First-principles data

Crystal, Symmetry, Case, Theory, Remark, Result, measured
alunite (KAl₃(SO₄)₂(OH)₆), -, -, DFT-PBE, -, calculated smallest direct gap 5.93 eV, -
GdRu2, P63/mmc, -, r2SCAN+D4, -, magnetic moment 2.09 μB per atom, "saturation moment per atom 2.1 μB (MgZn2 type, 0 K)"
A15 Zr₃Au, -, -, MS2, -, ΔHf -0.39 eV/atom, -
barium tin sulfide (BaSn₂S₅), "Pccn, orthorhombic", -, revPBE, -, ΔHf -0.79 eV/atom, -
pyrope garnet Mg₃Al₂Si₃O₁₂, -, -, DFT-r2SCAN, the highest of several, νLO(Γ) 1057 1/cm, -
Pd3P2S8, P-3m1, on the r2SCAN+rVV10 structure, DD-RSH-CAM with spin-orbit coupling, -, calculated smallest direct gap 3.47 eV, -
cubic barium zirconate, -, -, MS2, -, lattice parameter along the a axis 4.198 Å, "a = 4.192 Å (cubic perovskite, powder, 300 K, X-ray diffraction)"
Ta₃N₅ (tantalum(V) nitride), "Cmcm, orthorhombic", -, r2SCAN-L, -, mean atomic volume 12.9 Å^3/atom, volume 12.82 Å³/atom (diffraction)
D022 VNi₃, -, -, r2SCAN+rVV10, -, magnetic moment 0.00 μB per atom, -
pyrite-type MnSe2, Pa-3, -, SCAN, -, lattice parameter along the a axis 6.386 Å, a = 6.42 Å (pyrite)
TbVO4, I41/amd, -, PBE0, -, lattice parameter along the a axis 7.159 Å; length of lattice vector c 6.276 Å, "a = 7.177, c = 6.326 Å (powder)"
orthorhombic YFeO3, Pnma, -, BLYP, -, clamped-ion dielectric permittivity ε(∞) 11.8, -